DFT results

| formula | space group | system | method | remark | result | experimental value |
|---|---|---|---|---|---|---|
| Ir4Bi3SbP4 | P1, no. 1 | - | r2SCAN meta-GGA | - | enthalpy of formation -0.48 eV/atom | - |
| Na3TeF | Pm-3m, no. 221 | 2 GPa | CHGNet 0.3.0 (machine-learned potential) | - | atomic volume 19.3 Å³ per atom | - |
| ordered GaP0.6As0.4 | I-4m2, no. 119 | - | r2SCAN meta-GGA | - | enthalpy of formation -0.49 eV/atom | - |
| IrSnSe | P21/c | - | DFT (PBEsol) | - | enthalpy of formation -0.44 eV/atom | - |
| magnesium orthogermanate | Fd-3m, no. 227 | - | MACE-MPA-0+D3(BJ) (machine-learned potential) | - | enthalpy of formation -2.58 eV/atom | - |
| HfGeO4 | I41/amd | - | r2SCANh | - | calculated band gap Eg 5.92 eV | - |
| VAg3Au | Cmcm, no. 63 | - | r2SCAN meta-GGA | not the ground state; doubtful | atomic volume 16.5 Å³ per atom | - |
| ZnMn3Te4 | R3m, no. 160 | - | optPBE-vdW | not the ground state | net magnetization 1.86 μB per atom | - |
| antiperovskite Ca3SnO | Pm-3m | -4.5% uniaxial strain along [111] | HSE06 hybrid DFT | - | calculated band gap Eg 0.33 eV | - |
| AgSc4Zr | P4/mmm, no. 123 | at the lattice parameters of MgSc4Zr | rMS-RPBEl | - | density of states within about 0.2 eV of the Fermi energy 1.437 states/eV per atom | - |
| SrTa2O6 | C2/m | - | DFT (PBEsol) | - | enthalpy of formation -3.04 eV/atom | - |
| Pd4Al3 | Immm, no. 71 | - | HSE06 hybrid DFT | - | calculated band gap Eg 0.00 eV | - |
| lithium hydrogen selenide | Cc, no. 9 | under uniaxial strain of +1.6% in the [001] direction | HSE06 hybrid DFT | - | calculated band gap Eg 3.88 eV | - |
| Mg2Zn3CdS2Se4 | P1, no. 1 | - | PET-OMat-S+D3(BJ) (machine-learned potential) | - | atomic volume 23.5 Å³ per atom | - |
| VGeSi | I4mm, no. 107 | - | DFT-LDA | - | atomic volume 13.1 Å³ per atom | - |
| scheelite-type calcium molybdate | - | under uniaxial strain of +3% in the [110] direction | r2SCAN0 | - | calculated Eg^dir 6.069 eV | unstrained CaMoO4 (I41/a): band gap 3.87 eV (powder, optical band gap) |